First-principles data

compound, space group, system, theory, V/N [A^3/atom], experimental value
hafnium dioxide, P42/nmc, -3% biaxial strain in the (001) plane, GGA-PBEsol, 10.3, unstrained HfO2 (P21/c): volume 11.53 Å³/atom (diffraction)
B2 CoFe, -, -, r²SCAN, 11.4, volume 11.66 Å³/atom (diffraction)
thallium hexachlorostannate, Fm-3m, at 1 GPa, GGA-PBEsol, 25.5, Tl2SnCl6 (Fm-3m) at ambient pressure: volume 27.53 Å³/atom (diffraction)
RuCu2Al, F-43m, -, RPBE, 13.3, -